{"compound": "PdCoF4", "space_group": "Cmmm", "method": "SevenNet-l3i5 (machine-learned potential)", "mean atomic volume [Å³ per atom]": 13.1}
{"compound": "potassium iodide (KI)", "space_group": "P6_3/mmc", "system": "external pressure of 1 GPa", "experiment": "KI (Fm-3m) at ambient pressure: volume = 43.78 Å³/atom (diffraction)", "method": "MACE-MPA-0 (machine-learned potential)", "mean atomic volume [Å³ per atom]": 43.3}